First-principles data

[GGA-PBEsol] hexagonal ZnTe (space group P6₃mc, #186), +3% equibiaxial strain in (0001) (remark: without LO-TO splitting): highest optical phonon frequency at Γ = 176 cm-1; vs observed: unstrained ZnTe (zinc blende, F-43m): highest zone-centre phonon = 177 cm⁻¹ (single crystal, 300 K, off-resonance Raman)
[LDA] CuZn₂ScSe₄ (space group I-42m, #121) (remark: without LO-TO splitting): highest optical phonon frequency at Γ = 293 cm-1
[PET-OMat-S (machine-learned potential)] LiNbO3-type MgSnO₃, -2% uniaxial deformation along [0001] (remark: without LO-TO splitting): highest optical phonon frequency at Γ = 649 cm-1
[GGA-PBE] KCuI3 (space group P63/mmc) (remark: without LO-TO splitting): highest optical phonon frequency at Γ = 141 cm-1
[r²SCAN] In₃AsSb₂ (space group I-4m2, #119) (remark: without LO-TO splitting): highest optical phonon frequency at Γ = 198 cm-1
[GGA-PBE] β-BeO, -1% equibiaxial strain in (001) (remark: without LO-TO splitting): highest optical phonon frequency at Γ = 961 cm-1; vs observed: unstrained BeO (bromellite, P63mc): highest zone-centre phonon = 1097 cm⁻¹ (Raman)
[MACE-MPA-0 (machine-learned potential)] ordered BaHg₀.₅Zn₀.₅O₂ (space group P4/mmm, #123), +2% equibiaxial strain in (001) (remark: without LO-TO splitting): highest optical phonon frequency at Γ = 601 cm-1
[MACE-MPA-0 (machine-learned potential)] HfZrWC (space group P-6m2, #187) (remark: without LO-TO splitting): highest optical phonon frequency at Γ = 446 cm-1